Calculated properties

At the vdW-DF2 level, In2ScAlO6 (space group C2/m) shows a calculated bandgap of 1.30 eV.
In experiments on unstrained In2O3 (bixbyite, Ia-3), the band gap is 2.9 eV. At the evGW0@r2SCAN level, In2O3 (space group Cmc21) (+1.5% equibiaxial strain in (001)) shows a calculated bandgap of 2.85 eV.
At the HISS+SOC level, Zr4TiC4 (space group I4/m) shows a calculated bandgap of 0.00 eV.
According to MS0, NiAs-type ScTe (shear strain of +1.5% between the [1-100] and [11-20] directions) has a calculated bandgap of 0.00 eV.
At the HSE06 hybrid DFT level, Ag2CdSiSeTe3 (space group Aem2) (Cm ordering, 42% unlike pairs) shows a calculated bandgap of 1.01 eV.
At the GW (G₀W₀@PBEsol) level, CaSrTi2O6 (space group I-42m) (at 4 GPa) shows a calculated bandgap of 3.96 eV.
At the HISS level, Zr3Se (space group Cmcm) (at the lattice parameters of Ti3Se) shows a calculated bandgap of 0.00 eV.
At the DFT (PBEsol) level, Fe2Pt2CoNi2 (space group C2/m) (at the lattice parameters of Fe2Pt2PdNi2) shows a calculated bandgap of 0.00 eV.
According to HSEsol, La3YBiSb3 (space group Amm2) has a calculated bandgap of 0.00 eV.
According to DFT (PBEsol), SrAg2SnS3Se (space group P1) (+1.5% uniaxial strain along [010]) has a calculated bandgap of 0.00 eV.
Experimentally, InSe (P63/mmc) has a band gap of 1.34 eV (as the energy of the lowest free exciton, at 17 K, by optical absorption, on a single crystal). According to evGW@r2SCAN, beta-InSe has a calculated bandgap of 1.56 eV.
When BaTiO3 (Pm-3m) at ambient pressure is measured, the band gap is 3.41 eV (thermal gap from high-temperature equilibrium conductivity (above 600 C), conductivity minimum vs PO2). At the GW (G₀W₀@PBEsol) level, cubic BaTiO3 (space group Pm-3m) (at 12 GPa) shows a calculated bandgap of 3.34 eV.